FeNiP4 (space group P2/m, No. 10)
functional: r2SCAN meta-GGA
mean atomic volume: 13.3 Å³ per atom

Y4InC2Bi (space group P-6m2, No. 187)
functional: r2SCAN meta-GGA
mean atomic volume: 22.9 Å³ per atom

Mg3ReN4 (space group Pmn2_1, No. 31)
functional: r2SCAN meta-GGA
mean atomic volume: 12.9 Å³ per atom

C4HClN2S2 (space group P2_1/c, No. 14)
functional: r2SCAN+rVV10
mean atomic volume: 15.9 Å³ per atom
measured: volume = 16.40 Å³/atom (100 K, diffraction)

MgRuAs (space group Pnma)
functional: r2SCAN meta-GGA
mean atomic volume: 16.1 Å³ per atom

ordered Cs0.5Na0.5GeCl3 (space group C2/c, No. 15)
functional: r2SCAN+rVV10
mean atomic volume: 30.1 Å³ per atom

CsAuThSe3 (space group Cmcm, No. 63)
functional: r2SCAN+rVV10
mean atomic volume: 30.7 Å³ per atom

Tl4I3F (space group Immm, No. 71)
functional: r2SCAN+rVV10
mean atomic volume: 37.8 Å³ per atom

K2BaUSe4 (space group P2/m, No. 10)
functional: r2SCAN+rVV10
mean atomic volume: 32.5 Å³ per atom

Rb2OsF8 (space group Imm2)
functional: r2SCAN meta-GGA
mean atomic volume: 16.8 Å³ per atom

ZrPd6Zn (space group P4/mmm, No. 123)
functional: r2SCAN meta-GGA
mean atomic volume: 15.3 Å³ per atom

Ba3MgZn7 (space group Cmcm, No. 63)
functional: r2SCAN meta-GGA
mean atomic volume: 27.4 Å³ per atom

Cr5S8 (space group C2/m, No. 12)
functional: r2SCAN meta-GGA
mean atomic volume: 17.4 Å³ per atom

BaBiAuSe3 (space group P2_1/m, No. 11)
functional: r2SCAN+rVV10
mean atomic volume: 28.4 Å³ per atom

Na2Tl3AgCl6 (space group C2/m, No. 12)
functional: r2SCAN+rVV10
mean atomic volume: 26.0 Å³ per atom

NiRhPdAl (space group F-43m, No. 216)
functional: r2SCAN meta-GGA
mean atomic volume: 13.1 Å³ per atom

PdTeS (space group P3m1, No. 156)
functional: r2SCAN+rVV10
mean atomic volume: 20.4 Å³ per atom

Zr3Ir4 (space group R-3)
functional: r2SCAN meta-GGA
mean atomic volume: 17.4 Å³ per atom

Co3Sn2Se2 (space group R-3m, No. 166)
functional: r2SCAN meta-GGA
mean atomic volume: 16.5 Å³ per atom

Sc2Te2S2O13 (space group P-1, No. 2)
functional: r2SCAN meta-GGA
mean atomic volume: 13.5 Å³ per atom

Ba3LaY2Te6 (space group C2/m, No. 12)
functional: r2SCAN+rVV10
mean atomic volume: 35.7 Å³ per atom

Li2Mg8Ni (space group C2/m, No. 12)
functional: r2SCAN meta-GGA
mean atomic volume: 19.6 Å³ per atom

Rb2Bi2Ga2O7 (space group P-3m1, No. 164)
functional: r2SCAN meta-GGA
mean atomic volume: 19.6 Å³ per atom

MgZr2Pd9 (space group P4/mmm, No. 123)
functional: r2SCAN meta-GGA
mean atomic volume: 15.8 Å³ per atom

RhPt6Sb (space group P4/mmm, No. 123)
functional: r2SCAN meta-GGA
mean atomic volume: 15.8 Å³ per atom

cubic lithium zinc antimonide
functional: r2SCAN meta-GGA
mean atomic volume: 21.3 Å³ per atom

Sr2NiRhO6 (space group P2_1/c, No. 14)
functional: r2SCAN+U
mean atomic volume: 12.0 Å³ per atom

LuGaSe2 (space group R-3m, No. 166)
functional: r2SCAN+rVV10
mean atomic volume: 25.0 Å³ per atom

C5H4BF3N2O3 (space group Pca2_1, No. 29)
functional: r2SCAN+rVV10
mean atomic volume: 10.7 Å³ per atom
measured: volume = 11.24 Å³/atom (173 K, diffraction)

PaMo6S8 (space group R-3, No. 148)
functional: r2SCAN meta-GGA
mean atomic volume: 18.1 Å³ per atom

AcTiTaO6 (space group C2, No. 5)
functional: r2SCAN meta-GGA
mean atomic volume: 13.8 Å³ per atom

Li3IrF7 (space group Cm, No. 8)
functional: r2SCAN meta-GGA
mean atomic volume: 12.2 Å³ per atom